## BaSrZr2S6 (P-6m2)
GGA-PBEsol results
crystal density: 4.152 g/cm3
average nearest-neighbor distance: 2.702 Å
lattice constant a: 6.717 Å
lattice constant c: 6.139 Å
mean distance between the zirconium site and the 6 closest atoms: 2.538 Å

## Mn5CuSe6 (R-3)
GGA-PBE results
remark: not the ground state
near-Fermi-level density of states (DOS, window half-width ≈ 0.4 eV): 0.633 states/eV per atom
spin polarization near EF: 11.92 %
maximum site-projected spin moment: 3.953 Bohr magnetons

## SiSe2 (P-3m1)
PBE+D3(BJ) results
volume: 20.9 Å^3/atom
experimental value: SiSe2 (Ibam): volume 28.28 Å³/atom (diffraction)

## PbHgSSe (Pmm2)
r²SCAN results
crystal density: 6.614 g/cm3
average nearest-neighbor distance: 2.685 Å
lattice constant a: 4.402 Å
cell length b: 4.606 Å
lattice constant c: 6.424 Å
mean distance between the mercury site and the 4 closest atoms: 2.650 Å

## RuCoNiSi6 (P3m1)
GGA-PBE results
remark: doubtful: it includes the strain energy of another functional's geometry
heat of formation: -0.31 eV atom⁻¹

## TiNi5 (F-43m)
EAM (force field) results
remark: without LO-TO splitting
highest phonon wavenumber at q = 0 (without LO–TO splitting): 442 1/cm

## wurtzite AlN (P63mc)
GGA-PBEsol results
hole effective mass mh* harmonically averaged over directions: 0.645 m₀

## Hf4PdCd (C2/m), -3% uniaxial strain along [010]
GGA-PBE results
near-Fermi-level density of states (DOS, window half-width ≈ 0.2 eV): 0.472 states/eV per atom
energy relative to the unstrained structure: 7.252 meV atom⁻¹
σ (uniaxial, tension positive): -4.075 GPa

## Pb2NiWO6 (Fm-3m), +2% uniaxial strain along [001], other dimensions held
GGA-PBEsol results
remark: doubtful
hole effective mass mh* harmonically averaged over directions: 0.716 m₀

## SnSi2 (P3m1)
PET-OMAD-S (machine-learned potential) results
volume: 24.4 Å^3/atom

## ordered Hf0.75Ti0.25N (Pmm2)
SCAN results
remark: doubtful
near-Fermi-level density of states (DOS, window half-width ≈ 0.2 eV): 0.276 states/eV per atom

## SrMg2Bi2 (P-3m1)
GGA-PBE results
crystal density: 5.633 g/cm3
average nearest-neighbor distance: 3.064 Å
lattice constant a: 4.850 Å
lattice constant c: 8.021 Å
mean distance between the strontium site and the 6 closest atoms: 3.458 Å

## LiCu2P2 (I4/mmm), +2.4% uniaxial strain along [001]
GGA-PBE results
remark: doubtful
average transverse strain: -0.884 %

## In3GaSe3S (P3m1), +1.5% biaxial strain in the (0001) plane
PET-MAD-S 1.6+D3(BJ) (machine-learned potential) results
volume: 27.8 Å^3/atom

## LaMnCuGe2 (I-4m2)
GGA-PBE results
heat of formation: -0.50 eV atom⁻¹

## TiSnSi2O8 (P3), at 3 GPa
MACE-MPA-0 (machine-learned potential) results
volume: 17.8 Å^3/atom

## MgCdZn2O4 (Amm2), +2.4% biaxial strain in the (001) plane
HSE06@PBE results
calculated energy gap: 2.23 eV

## InTe (P-6m2), +1.5% biaxial strain in the (0001) plane
r²SCAN results
calculated minimum direct band gap: 0.313 eV
experimental value: unstrained InTe (I4/mcm): band gap 0.22 eV (polycrystal, optical absorption)

## LaYAlScO6 (R3)
r²SCAN results
electron band mass: 0.70 m₀

## CoNiCu2 (P4mm)
SevenNet-l3i5 (machine-learned potential) results
volume: 11.3 Å^3/atom

## Er6Co2Ga (Immm)
GGA-PBE results
heat of formation: -0.31 eV atom⁻¹

## CoMnO2 (R-3m)
LAK results
calculated energy gap: 0.00 eV

## ordered In0.5Al0.5 (R-3m), at 2 GPa
GGA-PBE results
near-Fermi-level density of states (DOS, window half-width ≈ 0.2 eV): 0.431 states/eV per atom
average vF: 13.72 10⁵ m/s

## RuPt2NiSi2 (R-3m)
DFT-LDA results
volume: 14.3 Å^3/atom

## Pb2ZrSnO6 (Pmm2)
r²SCAN results
configurational energy (Imm2 ordering taken as zero): 8.482 meV atom⁻¹

## Y4Al4Ge3Si (Amm2), +2% biaxial strain in the (001) plane
DFT-LDA results
volume: 19.6 Å^3/atom

## ordered Hf0.5Ti0.5S2 (Pc)
GGA-PBEsol results
volume: 18.0 Å^3/atom

## distorted inverse spinel LiCuVO4, -4.5% biaxial strain in the (010) plane, other dimensions held
GGA-PBEsol results
average nearest-neighbor distance: 1.783 Å
shortest O–neighbor distance in the first coordination shell: 1.672 Å
longest O bond length in the first coordination shell: 2.018 Å

## Ag2MnSi (Fm-3m)
GGA-PBE results
near-Fermi-level density of states (DOS, window half-width ≈ 0.2 eV): 0.330 states/eV per atom
average vF: 6.660 10⁵ m/s
spin polarization near EF: -26.22 %
maximum site-projected spin moment: 3.779 Bohr magnetons

## Rb2KMn2F7 (I4/mmm)
PBE+U results
volume: 17.3 Å^3/atom

## 1T-HfS2
PBE+D3(BJ) results
lowest Γ-point phonon frequency excluding acoustic modes (imaginary reported as negative): 156.8 1/cm

## HfSi3O8 (C222)
r2SCAN+D3(BJ)-ATM results
mean electronic dielectric constant ε∞: 3.403
direction-averaged n(0): 1.845